When ScSbSTe2 (space group Cm) is calculated with GGA-PBEsol, the mean Sc-site bond distance (CN = 6) is 2.822 Å.

We ran r2SCAN+rVV10 on CdSn$_2$ZnO$_4$ (space group Imm2, No. 44) (under an applied pressure of 3 GPa) (remark: doubtful) and found that its direction-averaged hole mass m$_h$ (harmonic mean) is 0.439 m_0.

We ran PBE0@PBE on tetragonal SrZrO3 (space group I4/mcm) (-2% uniaxial strain along [110]) and found that its theoretical direct band gap is 6.266 eV.

When Ag$_2$In$_2$IClBr$_2$ (space group P4mm, No. 99) is calculated with GGA-PBE, the effective mass of electrons is 0.41 m_0.

When Zr$_2$TiCrN$_4$ (space group P2/m, No. 10) is calculated with HSEsol, the net magnetic moment μ is 0.00 μB/atom.

In the lab, ScP (Fm-3m) at ambient pressure shows a volume of 18.74 Å³/atom (diffraction). We ran GGA-PBE on rock salt ScP (space group Fm$\bar{3}$m, No. 225) (under an applied pressure of 8 GPa) and found that its V/N is 17.5 Å³ per atom.

We ran DFT-LDA on ZrPt3S4Se4 (space group P2/m) (remark: doubtful: it includes the strain energy of another functional's geometry) and found that its E$_{form}$ is -0.64 eV per atom.

We ran r2SCANh on AlCl3 (space group R-3c) and found that its theoretical band-gap energy is 4.59 eV.